Computed values

MgTe [F-43m] by r²SCAN+D3(BJ) => computed direct gap Eg,dir 3.203 eV [measured: band gap = 3.5 eV (quoted in the Experimental column of Table 1)]
ZrSnS2Se2, 2D sheet, +2% uniaxial strain along a shortest lattice vector by HSE03 => computed direct gap Eg,dir 0.985 eV
cubic LaAlO3 [Pm-3m, #221], +3% biaxial strain in the (110) plane, other dimensions held by HSE06@PBE => computed direct gap Eg,dir 5.067 eV [measured: unstrained LaAlO3 (R-3c): band gap = 5.6 eV (single crystal, optical measurement)]
orthorhombic NaBF4 by GW (G0W0@PBEsol) => computed direct gap Eg,dir 12.88 eV
monoclinic SnSiO4 [P21, #4], -0.75% uniaxial strain along [001] by PBE => computed direct gap Eg,dir 2.999 eV
Ga5AlAs6 [Cm], +1.6% uniaxial strain along [001] by PBE0@PBE => computed direct gap Eg,dir 1.751 eV
rhombohedral MgZnO2 [R3m, #160], -2.25% biaxial strain in the (10-10) plane by r²SCAN => computed direct gap Eg,dir 2.183 eV [measured: MgZnO2 (alloy, P63mc): band gap = 4.5 eV (film)]
hexagonal WMoS2Se2 [P-6m2, #187], at 2 GPa by r²SCAN => computed direct gap Eg,dir 0.831 eV [measured: WMoS2Se2 (alloy, P63/mmc): optical gap = 1.74 eV (nanostructure, UV-Vis absorbance)]
rhombohedral BaPbTi2O6 [R3m, #160] by r²SCAN => computed direct gap Eg,dir 2.974 eV
perovskite KZnF3 [Pm-3m, #221], -1% uniaxial strain along [001] by PBE+D3 => computed direct gap Eg,dir 5.249 eV
rhombohedral In2GaAlO6 [R3, #146], +2% biaxial strain in the (0001) plane by r²SCAN+D4 => computed direct gap Eg,dir 2.819 eV
half-Heusler ScPdSb [F-43m] by LDA => computed direct gap Eg,dir 1.078 eV
cubic Ba2ZrSnO6 [Fm-3m, #225], at 6 GPa by GW (G0W0@PBE) => computed direct gap Eg,dir 6.192 eV [measured: BaZr0.5Sn0.5O3 (alloy, Pm-3m) at ambient pressure: band gap = 4.2 eV (UV-vis diffuse reflectance at room temperature)]
tetragonal ScSi2NbO8 [I-4m2, #119] by PBE => computed direct gap Eg,dir 3.091 eV
InGaSe2, 2D sheet by PBE0@PBE => computed direct gap Eg,dir 3.223 eV
rhombohedral MgCdS2 [R3m, #160] by mBJ => computed direct gap Eg,dir 3.061 eV
trigonal Al6PAs2Sb3 [P3m1, #156], +0.75% biaxial strain in the (0001) plane by PBEsol => computed direct gap Eg,dir 0.395 eV
trigonal H2CdO2 [P-3m1, #164], -0.5% biaxial strain in the (0001) plane by HSE06@PBE => computed direct gap Eg,dir 3.749 eV
Na2SnTeO6 [R-3] by HSE06@PBE => computed direct gap Eg,dir 2.543 eV
rhombohedral Cs2Zn3ZrF12 [R-3m, #166], +1.2% biaxial strain in the (0001) plane by HSE06 => computed direct gap Eg,dir 6.021 eV
rhombohedral LiScF4 [R-3m, #166], +1.5% shear strain between [0001] and [1-100] by GW (G0W0@PBE) => computed direct gap Eg,dir 10.33 eV
trigonal Al3P2As [P3m1, #156], +1% uniaxial strain along [0001], other dimensions held by HSE06@PBE => computed direct gap Eg,dir 3.232 eV
trigonal Mg4SeTe3 [P3m1, #156] by PW91 => computed direct gap Eg,dir 2.013 eV
rhombohedral BiScSeTe2 [R3m, #160] by GW (G0W0@PBE) => computed direct gap Eg,dir 0.905 eV
trigonal HfZrO4 [P-3m1, #164], +4.5% shear strain between [1-100] and [11-20] by HSE06@PBE => computed direct gap Eg,dir 6.189 eV
orthorhombic SnSi3O8 [Pmmm, #47] by PBEsol+D3 => computed direct gap Eg,dir 2.880 eV
rhombohedral MgHgS2 [R3m, #160], -3.6% biaxial strain in the (0001) plane by HSE06@PBE => computed direct gap Eg,dir 1.753 eV
LaYAl2O6 [P4/mmm], +2.25% shear strain between [110] and [001] by PBEsol => computed direct gap Eg,dir 3.162 eV
monoclinic CdSnO3 [C2/m, #12], +1% biaxial strain in the (001) plane by LDA => computed direct gap Eg,dir 0.497 eV [measured: unstrained CdSnO3 (Pnma): band gap = 3.0 eV (powder)]
cubic Ba3SrO4 [Pm-3m, #221] by PBEsol => computed direct gap Eg,dir 2.103 eV
HfSiO4 [F-43m] by WC => computed direct gap Eg,dir 5.708 eV
CdTe, +0.5% uniaxial strain along [001] by GW (G0W0@PBE) => computed direct gap Eg,dir 1.257 eV [measured: unstrained CdTe (zinc blende, F-43m): band gap = 1.5 eV]